Computed values

Compound, Symmetry, System, experiment, Theory, Remark, Result
Rb₅CoTeO₂, P4/mmm, "neutral missing Rb atom (v_{Rb}) (10-fold site), 36-atom supercell, elemental reference states", -, DFT (PBEsol), -, formation energy 0.9 eV
(1 0 0)-oriented Sc₂MoGa₅ surface, I4mm, slab thickness = 15.3 Å, -, HSE03, doubtful: it includes the strain energy of another functional's geometry, surface energy γ 1.3 J/m2
(1 0 0)-oriented PbTe₃ surface, P4/nmm, slab thickness = 8.9 Å, -, HSE06 hybrid DFT, doubtful: it includes the strain energy of another functional's geometry, surface energy γ 0.1 J/m2
magnesium nitride (Mg₃N₂), P6₃/mmc, "S at the N position (S_{N}) (5-fold site), substituted fraction x = 1/28", -, r2SCAN meta-GGA, -, "lattice constant a 3.487 angstrom; unit-cell parameter c 12.24 angstrom; ⟨dNN⟩ (dopant site, 5-fold coordination) 2.337 angstrom; atomic volume change ΔΩ/Ω0 3.004 %"
RhIn2, Fm-3m, "(111) surface, 10.9 Å film", -, DFT (PBEsol), -, work function 4.1 eV
ZrVS₂Se₂, P3̄m1, "N at the S position (N_{S}), substituted fraction x = 1/8", -, r²SCAN+D3(BJ), -, D(E) averaged from about 0.4 eV below to about 0.4 eV above EF 0.395 states/eV per atom; spin polarization ratio near the Fermi energy 55.06 %; total magnetic moment per cell 3.7 μ_B; largest on-site spin moment 1.307 μ_B
(112̄0)-oriented VFe₄AlSi₂ surface, R3̄m, slab thickness = 7.8 Å, -, WC, doubtful, work function 4.8 eV
V₄Cr₃Ru, Pmmm, "neutral missing vanadium atom (Va_{V}) (next to 4 Cr and 4 Ru), supercell of 32 atoms", -, r2SCAN meta-GGA, -, D(E) averaged from about 0.4 eV below to about 0.4 eV above EF 0.817 states/eV per atom
(0 1 0)-oriented Rb₂LiAs surface, Cmcm, slab thickness = 16.4 Å, -, HSE06 hybrid DFT, -, VBM depth below vacuum 2.5 eV
LaSi2TaO8, I-4, "neutral Ta-on-Si antisite (site 2 of 2), 24-atom cell", -, vdW-DF-C09, -, total magnetic moment per cell 1 μ_B; largest on-site spin moment 0.303 μ_B
CsNi₂F₆, I4₁/amd, -, -, DFT (PBEsol), -, D(E) averaged from about 0.4 eV below to about 0.4 eV above EF 0.342 states/eV per atom; spin polarization ratio near the Fermi energy 17.87 %; largest on-site spin moment 1.243 μ_B
cesium magnesium iodide (CsMgI₃), P6₃/mmc, "(101̄0) slab, slab thickness = 21.1 Å", -, HSE06 hybrid DFT, -, surface energy γ 0.1 J/m2
potassium hexafluorogermanate (K₂GeF₆), Fm3̄m, "(1 1 1) slab, slab thickness = 14.2 Å", -, r2SCAN meta-GGA, -, electron affinity χ 1.2 eV
zinc indium selenide (ZnIn₂Se₄), P4̄2m, -, -, DFT (PBEsol), -, bulk modulus B 39 GPa
Sc4Pt3Ga, R-3m, -, -, r2SCAN meta-GGA, -, ΔHf -1.2 eV atom⁻¹
Zn₆GeO₈, Fm3̄m, -, -, DFT (PBEsol), doubtful, static k value 18
tetragonal barium peroxide, -, "Al at the O position (Al_{O}), substituted fraction x = 1/32", -, r2SCAN meta-GGA, -, total magnetic moment per cell 1 μ_B; largest on-site spin moment 0.046 μ_B
BaSiF6, Fm-3m, "(110) surface, 12.1 Å film", -, r²SCAN-L, -, electron affinity χ 1.9 eV
Pt₃Pd₃S₁₁Cl, Cm, close dopant pair, -, HSE06+D3(BJ), -, calculated largest energy gap near the Fermi level 0.811 eV; calculated ε(lowest unoccupied) − ε(highest occupied) 0.154 eV
Fe₇Al₂, P3̄m1, "neutral missing Fe atom (v_{Fe}) (next to 8 Fe), supercell of 36 atoms", -, DFT (PBEsol), -, maximum change in position of a host atom 0.139 angstrom
InGa₂AlP₄, P3m1, "neutral missing Al atom (v_{Al}), supercell of 32 atoms", -, HSE06 hybrid DFT, doubtful, total magnetic moment per cell 0.500 μ_B; largest on-site spin moment 0.075 μ_B
RbNaCuAs, P2₁/m, -, -, AM05, doubtful: it includes the strain energy of another functional's geometry, ΔHf -0.3 eV atom⁻¹
MgRuIrGe, F4̄3m, "Li at the Mg position (Li_{Mg}), substituted fraction x = 1/8", -, optB88-vdW, doubtful: it includes the strain energy of another functional's geometry, ΔE_sub 0.3 eV
V5B2P, I4/mcm, -, -, PBEsol+DMFT, -, maximum PM-phase persistent d-shell moment 0.090 μ_B; largest unscreened (instantaneous) d-shell local moment 1.809 μ_B
Cs₂CaCd₂Te₄, P1̄, "Rb at the Cs position (Rb_{Cs}), substituted fraction x = 1/8", -, DFT (PBEsol), -, ΔE_sub 0.2 eV
(0 1 0)-oriented Hg₂Zn₃S₂Te₃ surface, Imm2, slab thickness = 4.2 Å, -, r2SCAN meta-GGA, -, surface energy γ 0.2 J/m2
(1 0 1)-oriented Mg₅Pt₃ surface, I4/mcm, slab thickness = 4.7 Å, -, HISS, doubtful: it includes the strain energy of another functional's geometry, surface energy γ 1.1 J/m2
Sn5Se5S, C2/m, "(100) surface, 18.3 Å film", -, HSE06 hybrid DFT, -, calculated VBM–CBM gap 0.0 eV
Mg₆RhPt, C2/m, -, -, MS0, -, D(E) averaged from about 0.4 eV below to about 0.4 eV above EF 0.328 states/eV per atom
(112̄0)-oriented YNiAl₄Ge₂ surface, R3̄m, slab thickness = 6.1 Å, -, SevenNet-0 (machine-learned potential), -, surface energy γ 1.0 J/m2
Ti2Ir2SiGe, P-6m2, -, -, PET-MAD-S 1.6 (machine-learned potential), -, bulk modulus B 169 GPa
NbPd₃, P6₃/mmc, -, NbPd3 (I4/mmm): volume 14.90 Å³/atom (diffraction), vdW-DF3-opt2, -, atomic volume 15 Å3/atom